Computed values

Compound & Symmetry & System & expt. & Method & Volume [Å³/atom] \\
\hline
GeCrTe$_3$ & R$\bar{3}$, no. 148 & +1% (0001) biaxial strain & unstrained GeCrTe3 (R-3): volume = 27.36 Å³/atom (270 K, diffraction) & PBE+D3(BJ) & 26.6 \\